DFT results

At the PBE+U level, Ba3Co2O5 in Immm, no. 71 shows an atomic volume of 17 Å³ per atom.

According to DFT (PBEsol), 39R-SiC in R3m (+1.5% biaxial strain in the (11-20) plane) has an atomic volume of 11 Å³ per atom. Measurements on unstrained SiC (P3m1) find a volume of 10.34 Å³/atom (diffraction).

According to DFT-LDA, rock-salt TiN in Fm-3m has an atomic volume of 9 Å³ per atom. Experimentally, it has a volume of 9.49 Å³/atom (diffraction).

According to rev-vdW-DF2, NbReS4 in P-6m2, no. 187 (at 1 GPa) has an atomic volume of 18 Å³ per atom.